Simulation summary

1. TaSn<sub>3</sub>Se<sub>8</sub> [P2/m], +1% (010) biaxial strain: DFT (LDA) density of states within about 0.4 eV of the Fermi energy 0.237 states/eV per atom
2. BaZrNi<sub>8</sub>Sn<sub>2</sub> [Cmmm]: DFT-PBE density of states within about 0.4 eV of the Fermi energy 0.938 states/eV per atom
3. Y2C3 [I-43d], -1.5% uniaxial strain along [111], other dimensions held: DFT-PBEsol density of states within about 0.4 eV of the Fermi energy 0.350 states/eV per atom, E<sub>strained</sub> − E<sub>unstrained</sub> 1.741 meV/atom, σ (uniaxial, tension positive) -2.988 GPa
4. MnFePtNi [Pmmm]: DFT (LDA) density of states within about 0.4 eV of the Fermi energy 0.972 states/eV per atom, maximum atom-resolved spin moment 3.033 μ_B
5. Sr<sub>3</sub>CrN<sub>3</sub> [P6<sub>3</sub>/m], +3% uniaxial deformation along [0001]: DFT-PBE density of states within about 0.4 eV of the Fermi energy 0.285 states/eV per atom, E<sub>strained</sub> − E<sub>unstrained</sub> 4.287 meV/atom, σ (uniaxial, tension positive) 2.307 GPa
6. lacunar spinel V<sub>4</sub>GaS<sub>8</sub> [F-43m]: DFT (r2SCAN) density of states within about 0.4 eV of the Fermi energy 0.267 states/eV per atom, near-E<sub>F</sub> spin polarization -37.22 %, maximum atom-resolved spin moment 1.315 μ_B; vs measured: V4GaS8 (R3m): ordered moment 0.3 μB (for V, the larger of two sites' moments, at 1.5 K, by neutron diffraction, on a powder)
7. MnCoP [Pnma]: DFT (LDA) density of states within about 0.4 eV of the Fermi energy 0.492 states/eV per atom, near-E<sub>F</sub> spin polarization -20.32 %, maximum atom-resolved spin moment 2.836 μ_B
8. VNbO<sub>4</sub> [Cmmm], antiferromagnetic order between adjacent (001) planes: DFT-PBEsol (remark: doubtful) density of states within about 0.4 eV of the Fermi energy 0.695 states/eV per atom
9. quadruple perovskite CaCu<sub>3</sub>Ru<sub>4</sub>O<sub>12</sub>: DFT-PBE density of states within about 0.4 eV of the Fermi energy 0.707 states/eV per atom, near-E<sub>F</sub> spin polarization -0.14 %, maximum atom-resolved spin moment 0.569 μ_B
10. InBiGaAlSb<sub>4</sub> [Aem2], -1% (100) biaxial strain: DFT-PBEsol density of states within about 0.4 eV of the Fermi energy 0.269 states/eV per atom, E<sub>strained</sub> − E<sub>unstrained</sub> 1.305 meV/atom, average in-plane stress (σ<sub>xx</sub> + σ<sub>yy</sub>)/2 (tensile > 0) -0.578 GPa
11. TiNb<sub>5</sub>C<sub>3</sub>N<sub>3</sub> [Cm], -2.4% (010) biaxial strain: DFT (r2SCAN) density of states within about 0.4 eV of the Fermi energy 0.362 states/eV per atom
12. Nb2WMoS8 [P3m1]: PBE+D3(BJ) (remark: doubtful) density of states within about 0.4 eV of the Fermi energy 0.349 states/eV per atom